Computed values

C22H8NiO6S12 in P21/c, at 3 GPa
functional: HSE06+D3(BJ)
calculated minimum vertical band gap: 0.853 eV
m_h* (harmonic average over directions): 1.267 m0

CsUZrTe5 in Pmma, +1.5% shear strain between [001] and [010]
functional: GGA-PBEsol
mean nearest-neighbour distance: 3.075 Å
minimum first-shell coordination distance d_min of Zr: 2.890 Å
distance from zirconium to the furthest atom in its first coordination sphere: 3.099 Å

rock-salt tin telluride, [111] axis strained uniaxially by +1%
functional: M06-2X
threshold energy for strong absorption (10 per micrometer): 2.442 eV
power reflection coefficient at 589 nm: 48.80 %
RI at 589 nm: 5.635
optical extinction coefficient at a wavelength of 589 nm: 0.001
RI at 193 nm: 0.576
optical extinction coefficient at a wavelength of 193 nm: 3.040
expt.: unstrained SnTe (rock salt, Fm-3m): refractive index = 6.5 (300 K)

KTaF6 in R-3m
functional: OFR2
remark: doubtful: it includes the strain energy of another functional's geometry
E_f: -3.15 eV per atom

Co₄IrPtNi₂Al₈ in Fmm2
functional: MACE-MPA-0 (machine-learned potential)
remark: without LO-TO splitting
ω_max(Γ): 371 1/cm

Ba₃CdO₄ in Cmmm
functional: MACE-MPA-0 (machine-learned potential)
Voigt–Reuss–Hill shear modulus: 25.92 GPa
Young's modulus (Voigt–Reuss–Hill average): 65.87 GPa
isotropic Poisson ratio (VRH): 0.271
speed of sound (longitudinal, polycrystalline): 3.694 km s⁻¹
aggregate shear-wave velocity V_S: 2.072 km s⁻¹
elastic-constant Debye temperature T_D: 251.9 K

Ruddlesden–Popper Sr₃V₂O₇
functional: r2SCAN meta-GGA
V/N: 12.4 Å^3/atom

Na₂ZnBr₂I₂ in P1, with the lattice vectors of Ag₂ZnBr₂I₂
functional: r2SCAN meta-GGA
calculated bandgap energy: 3.91 eV

alpha-calcium fluoride, (110) plane strained biaxially by -3%
functional: MACE-MPA-0 (machine-learned potential)
V/N: 13.6 Å^3/atom
expt.: unstrained CaF2 (Fm-3m): volume = 13.59 Å³/atom (diffraction)

ScGe₂GaTe₅ in P3m1
functional: MS2
near-Fermi-level density of states (DOS, window half-width ≈ 0.2 eV): 0.325 states/eV per atom

BiOI (bismuth oxyiodide), two-dimensional (2D) nanosheet
functional: WC
m_h* (harmonic average over directions): 0.480 m0

NbWGe₂Si₂ in C2/m, at 10 gigapascals
functional: DFT-LDA
near-Fermi-level density of states (DOS, window half-width ≈ 0.2 eV): 0.250 states/eV per atom

Pt₃Pd₂Cu in P3̄m1
functional: GGA-PBEsol
near-Fermi-level density of states (DOS, window half-width ≈ 0.2 eV): 1.520 states/eV per atom
Voigt–Reuss–Hill shear modulus: 70.02 GPa
Young's modulus (Voigt–Reuss–Hill average): 191.6 GPa
C11: 383.9 GPa
C12: 191.0 GPa
C13: 172.0 GPa

NbSnPt₂S₈ in C2/m
functional: r²SCAN+rVV10
V/N: 20.3 Å^3/atom

delafossite PdCoO2 in R-3m, -2% uniaxial strain along [0001]
functional: GGA-PBEsol
V/N: 10.0 Å^3/atom

Pb2Zn2SSe3 in R3m
functional: GGA-PBEsol
remark: without LO-TO splitting
ω_max(Γ): 247 1/cm

YMgAl₄ in F4̄3m, with the lattice vectors of CaMgAl₄
functional: OFR2
near-Fermi-level density of states (DOS, window half-width ≈ 0.2 eV): 0.674 states/eV per atom

CaYPTe in R3m, with the lattice vectors of CaLaPTe
functional: HSE12
calculated bandgap energy: 1.61 eV

Ti₃MoC₃N in R3m
functional: GGA-PBEsol
remark: without LO-TO splitting
ω_max(Γ): 710 1/cm

Ta₄CdC₂As in P6̄m2
functional: GGA-PBEsol
near-Fermi-level density of states (DOS, window half-width ≈ 0.2 eV): 0.344 states/eV per atom

Cd₄HgZnTe₆ in P3m1
functional: SG4
C13: 28.55 GPa
C33: 73.83 GPa
C44: 11.63 GPa
isotropic Poisson ratio (VRH): 0.351
speed of sound (longitudinal, polycrystalline): 3.126 km s⁻¹
aggregate shear-wave velocity V_S: 1.497 km s⁻¹

CoNiGe2Si2 in R3m, at 7.5 GPa
functional: r2SCAN meta-GGA
ΔV/V: -4.355 %

TaMo in Fd3̄m
functional: HSE06 hybrid DFT
remark: doubtful
Fermi velocity averaged over the Fermi surface: 7.286 10⁵ m/s

MgBeMn₂Te₄ in Cm, [010] axis strained uniaxially by +1.5%
functional: GGA-PBEsol
m_e*: 3.09 m0

Nb₂RuPt₃Si₄ in P4̄m2, at 15 gigapascals
functional: MACE-MPA-0 (machine-learned potential)
V/N: 14.6 Å^3/atom

TaNb₅C₃Te₆ in Cm, with the lattice vectors of TaNb₅C₃Se₆
functional: r2SCAN meta-GGA
near-Fermi-level density of states (DOS, window half-width ≈ 0.4 eV): 0.275 states/eV per atom

ordered In₀.₈Al₀.₂As₀.₈Sb₀.₂ in Imm2
functional: HSE06 hybrid DFT
calculated minimum vertical band gap: 0.584 eV

MoCu in Pm3̄m
functional: optB88-vdW
remark: doubtful: it includes the strain energy of another functional's geometry
energy relative to the Pmma phase: 264.5 meV/atom

KB₂SbO₆ in R3̄
functional: SevenNet-0 (machine-learned potential)
lowest zone-centre optic mode frequency (negative when imaginary): 104.2 1/cm

MnCo2Pd8 in C2/m
functional: MACE-MPA-0 (machine-learned potential)
V/N: 14.7 Å^3/atom

Na2MnSnSe4 in I-4, -2.4% uniaxial strain along [001]
functional: HSE06 hybrid DFT
net magnetic moment μ: 0.00 μ_B/atom

MoCo₃ in P6̄m2
functional: GGA-PBEsol
near-Fermi-level density of states (DOS, window half-width ≈ 0.2 eV): 1.111 states/eV per atom
Fermi velocity averaged over the Fermi surface: 2.934 10⁵ m/s
spin polarisation in the vicinity of the Fermi level: -23.76 %
largest local spin magnetic moment μ_spin: 1.649 μ_B